Simulation summary

DFT-HSE06 predicts that a (100)-oriented tetragonal SrMgIn$_3$ surface in I$\bar{4}$m2, No. 119 (4.7 Å film) (remark: doubtful) has a workfunction of 3.41 eV.
DFT-HSE06 gives As substituting for S in BaIn2S2Se2 in Cccm (1 in 8) a cell length a of 6.739 angstrom, a unit-cell parameter b of 11.36 angstrom, a lattice constant c of 11.22 angstrom, a mean dopant–neighbour distance over the 2 closest atoms of 2.631 angstrom and a ΔV$_{atom}$/V$_{atom}$ of 0.728 %.
HSE06+D3(BJ) predicts that As substituting for S (site 4 of 5) in ZrMo3S5Te3 in P3m1 (1 in 20) (remark: doubtful) has a total spin magnetic moment of the cell of 1.295 Bohr magnetons.
HSE03 gives Se substituting for S (site 1 of 3) in Cu2GeS3 in Fdd2 (1 in 12) a computed widest DOS gap near the Fermi level E$_F$ of 0.777 eV and a computed ε(lowest unoccupied) − ε(highest occupied) of 0.777 eV. Measurements on undoped Cu2GeS3 (Cc) find a band gap of 1.59 eV (exciton photoluminescence).
rVV10 predicts that a two-dimensional (2D) nanosheet of monoclinic PdTeO$_3$ in P2$_1$/m, No. 11 (1 layer) has an ionization energy of 4.75 eV.
r2SCAN+rVV10 gives V8Mo4Cr in C2/m a volume per atom of 13.7 Å³/atom.
r2SCAN+SOC predicts that the neutral $\mathrm{V_{Pd}}$ defect (site 1 of 2) in tetragonal Pd$_6$CuGa in P4/mmm, No. 123 (32-atom cell) has a D(E) averaged from about 0.4 eV below to about 0.4 eV above E$_F$ of 0.821 states/eV per atom.
DFT-r2SCAN predicts that orthorhombic TaSi$_3$C$_4$ in Amm2, No. 38 has a cell length a of 3.147 angstrom, a unit-cell parameter b of 6.411 angstrom and a lattice constant c of 9.018 angstrom.
r2SCAN+SOC gives the $\mathrm{Hf_{Zr}}$ defect (site 2 of 3) in monoclinic Zr$_3$Ta$_4$C$_7$ in Cm, No. 8 (1 in 9) (remark: doubtful: it includes the strain energy of another functional's geometry) a substitution energy E$_{sub}$ of -0.16 eV.
DFT-r2SCAN predicts that the neutral $\mathrm{Y_{W}}$ defect in orthorhombic Y$_3$WO$_7$ in C222$_1$, No. 20 (44-atom cell) has a D(E) averaged from about 0.4 eV below to about 0.4 eV above E$_F$ of 0.173 states/eV per atom.
BEEF-vdW gives 4Hb-TaSe$_2$ a D(E) averaged from about 0.4 eV below to about 0.4 eV above E$_F$ of 0.554 states/eV per atom.
PBEsol+D3(BJ)-ATM predicts that a (001)-oriented slab of TaPt$_2$ (about 8 Å thick ({11-20} on the underlying hexagonal axes)) has a workfunction of 4.25 eV.
TM predicts that Si substituting for In (site 2 of 4) in In4GaAlSb6 in C2 (1 in 12) has a D(E) averaged from about 0.4 eV below to about 0.4 eV above E$_F$ of 0.416 states/eV per atom.
r2SCAN+SOC gives Sc substituting for Ta in Ti2Ta2C3 in P-1 (1 in 8) (remark: doubtful: it includes the strain energy of another functional's geometry) a substitution energy E$_{sub}$ of -0.07 eV.
DFT-r2SCAN gives the $\mathrm{Ga_{Sn}}$ defect in tetragonal BaIn$_2$Ir$_4$Sn$_4$ in I$\bar{4}$2m, No. 121 (1 in 12) a cell length a of 7.113 angstrom, a lattice constant c of 9.586 angstrom, a mean dopant–neighbour distance over the 4 closest atoms of 2.600 angstrom and a ΔV$_{atom}$/V$_{atom}$ of -0.865 %.
DFT-PBEsol gives a (100)-oriented slab of ZrCo$_2$P$_2$ (about 7 Å thick (on the ordered crystal's own axes), with Cu for the outermost Co) an average nearest-neighbor distance of 2.301 angstrom, a distance between the outermost atomic planes of 5.730 angstrom and a d$_{NN}$ between a substituted site and the rest of the film of 2.211 angstrom.
HSE06+D3 gives a two-dimensional (2D) nanosheet of hexagonal SbSeCl in P6$_3$mc, No. 186 (2 layers) (remark: doubtful) an ionization energy of 7.09 eV.
PET-OMat-S (machine-learned potential) gives monoclinic SnGe$_3$Se$_3$Te in Cm, No. 8 a heat of formation of -0.24 eV/atom.
DFT-r2SCAN predicts that the neutral $\mathrm{V_{C}}$ defect in orthorhombic Sc$_3$PtC in Imma, No. 74 (30-atom cell) has a D(E) averaged from about 0.4 eV below to about 0.4 eV above E$_F$ of 0.819 states/eV per atom.
r2SCAN-L predicts that ZrTi2TaN4 in P2/m has a D(E) averaged from about 0.4 eV below to about 0.4 eV above E$_F$ of 0.431 states/eV per atom.
PET-OMat-S (machine-learned potential) predicts that RuRh3 in P63/mmc has a heat of formation of 0.04 eV/atom.
DSH gives the neutral $\mathrm{V_{Al}}$ defect (site 4 of 4) in rhombohedral InGa$_2$Al$_4$N$_7$ in R3m, No. 160 (42-atom cell) a computed ε(lowest unoccupied) − ε(highest occupied) of 0.898 eV, a total spin magnetic moment of the cell of 3 Bohr magnetons and a max. atomic spin moment m$_s$ of 0.708 Bohr magnetons.
DFT-r2SCAN gives the $\mathrm{Nb_{Ti}}$ defect (next to 2 As, 3 Ga and 10 Ti) in hexagonal Ti$_{10}$Ga$_3$As$_3$ in P$\bar{6}$2m, No. 189 (1 in 20) a substitution energy E$_{sub}$ of 0.40 eV.
r2SCAN+D3(BJ) gives a two-dimensional (2D) nanosheet of alpha-ZrI$_2$ (1 layer) a cleavage energy of 0.27 J m⁻².
SevenNet-0 (machine-learned potential) predicts that a (001)-oriented orthorhombic Hf$_2$Au$_8$Zn surface in Immm, No. 71 (6.3 Å film) has an E$_{surf}$ of 1.23 J m⁻².
DFT (LDA) gives a two-dimensional (2D) nanosheet of rhombohedral Bi$_2$Te$_3$ in R$\bar{3}$m, No. 166 (1 layer) a CBM depth below vacuum of 4.65 eV. As measured, Bi2Te3 (R-3m) has an electron affinity of 5.2 eV.
DFT-HSE06 predicts that the $\mathrm{Cl_{Se}}$ defect in monoclinic Mg$_2$Zn$_2$SeTe$_3$ in Pm, No. 6 (1 in 4) has a computed widest DOS gap near the Fermi level E$_F$ of 1.793 eV and a computed ε(lowest unoccupied) − ε(highest occupied) of 0.000 eV.
DFT-PBEsol predicts that a (100)-oriented tetragonal Pt$_4$Ni$_3$Sn surface in I4/mmm, No. 139 (7.8 Å film) has an E$_{surf}$ of 2.08 J m⁻².
DFT-r2SCAN gives the neutral $\mathrm{Ru_{Ge}}$ defect in orthorhombic BaRu$_2$Ge$_2$ in Fddd, No. 70 (30-atom cell) a D(E) averaged from about 0.4 eV below to about 0.4 eV above E$_F$ of 0.435 states/eV per atom.
DFT-PBEsol gives a (311)-oriented cubic Ti$_3$Sb surface in Pm$\bar{3}$m, No. 221 (12.4 Å film) an E$_{surf}$ of 1.73 J m⁻².
PET-MAD-S 1.6 (machine-learned potential) gives orthorhombic Cu$_2$GeSSe$_2$ in Imm2, No. 44 (remark: without LO-TO splitting) a highest phonon wavenumber at q = 0 (without LO–TO splitting) of 299 cm^-1.
DFT-r2SCAN gives the neutral $\mathrm{As_{P}}$ defect (site 2 of 4) in triclinic Ga$_2$PAs in P1, No. 1 (32-atom cell) a computed widest DOS gap near the Fermi level E$_F$ of 1.565 eV and a computed ε(lowest unoccupied) − ε(highest occupied) of 1.565 eV. In the lab, undoped Ga2PAs (alloy, F-43m) shows a band gap of 2.0 eV (300 K).